Calculated properties

## 2H-WSSe
optB88-vdW results
mean atomic volume: 19.7 Å3/atom

## niobium phosphide (NbP) in P-6m2, No. 187, -1.5% isotropic strain within the (10-10) plane
GGA-PBEsol results
mean atomic volume: 15.3 Å3/atom

## CoPd<sub>3</sub>Cu<sub>2</sub>Sn<sub>6</sub> in P-3m1, No. 164
SevenNet-l3i5 (machine-learned potential) results
mean atomic volume: 19.5 Å3/atom

## wurtzite zinc sulfide in P6<sub>3</sub>mc, No. 186
PBEsol+D3 results
mean atomic volume: 18.7 Å3/atom
experimental value: volume 19.81 Å³/atom (diffraction)

## WCoCuAl in Pmm2, No. 25
MACE-MPA-0 (machine-learned potential) results
remark: doubtful: it relaxed to a cell whose proportions differ from the given one's by over 8%
mean atomic volume: 13.0 Å3/atom

## InGa<sub>5</sub>P<sub>3</sub>As<sub>3</sub> in Cm, No. 8, -1.5% isotropic strain within the (001) plane
r²SCAN results
mean atomic volume: 22.1 Å3/atom

## clinoenstatite (magnesium metasilicate), +1.6% isotropic strain within the (010) plane
rigid-ion Morse (force field) results
mean atomic volume: 11.0 Å3/atom
experimental value: unstrained MgSiO3 (P21/c): volume 10.45 Å³/atom (diffraction)

## orthorhombic zinc germanium nitride, -1.5% isotropic strain within the (100) plane
GGA-PBE results
mean atomic volume: 11.5 Å3/atom
experimental value: unstrained ZnGeN2 (Pna21): volume 11.40 Å³/atom (diffraction)